Simulation summary

With HSEsol+SOC, we obtain for AlPt3 (I4/mcm) a theoretical energy band gap of 0.00 eV.

With DFT-LDA, we obtain for Al2Cu (C2/m) a theoretical energy band gap of 0.00 eV. Experimentally, Al2Cu (Al2Cu type, I4/mcm) has a band gap of 0 eV (a metal, no gap).

Calculations on ordered Ba0.5Sr0.5Al2S2Se2 (C222) (at 4 GPa) with HSE12 yield a theoretical energy band gap of 4.59 eV.

With PBEsol0, we obtain for wurtzite CdS (P63mc) (-1.5% uniaxial strain along [1-100]) a theoretical energy band gap of 2.43 eV. In experiments on unstrained CdS (P63mc), the band gap is 2.5 eV.

With r2SCAN meta-GGA, we obtain for MgNiO2 (P4/mmm) (remark: doubtful) a theoretical energy band gap of 0.84 eV.

Calculations on LaAgO3 (Ama2) with HLE16 yield a theoretical energy band gap of 1.28 eV.

With HSE06 hybrid DFT, we obtain for Ag2MgSe4Si (I-42m) (-1.5% uniaxial deformation along [001]) a theoretical energy band gap of 1.80 eV.

With HSE06 hybrid DFT, we obtain for ordered W0.5Mo0.5Ru (Cmmm) (at the lattice parameters of WMoPt2) a theoretical energy band gap of 0.00 eV.

With HISS, we obtain for calcium zirconate (CaZrO3) (Pm-3m) (at the lattice parameters of CaGeO3) a theoretical energy band gap of 5.78 eV.

Calculations on Ba4LuO10Y3 (Cm) ((010) biaxial strain, ε_∥ = -3%, ε_⊥ = 0) with DFT (PBEsol) yield a theoretical energy band gap of 2.66 eV.

With optB88-vdW, we obtain for Al5Ni4Ru (P4/mmm) a theoretical energy band gap of 0.00 eV.

Calculations on HfP3Y2 (I4/mmm) with HSE06 hybrid DFT yield a theoretical energy band gap of 0.00 eV.

With LC-ωPBE, we obtain for As2AuIn3Te2 (P-4m2) a theoretical energy band gap of 4.29 eV.

Calculations on Ba2Cu3O6Sr (C2/m) ((100) in-plane biaxial strain of +2.4%) with rev-vdW-DF2 yield a theoretical energy band gap of 0.00 eV.

Calculations on AgSbSr2 (R-3m) with B1WC yield a theoretical energy band gap of 0.51 eV.

Calculations on LaRuRhAs2 (I-4m2) with HSE06 hybrid DFT yield a theoretical energy band gap of 0.00 eV.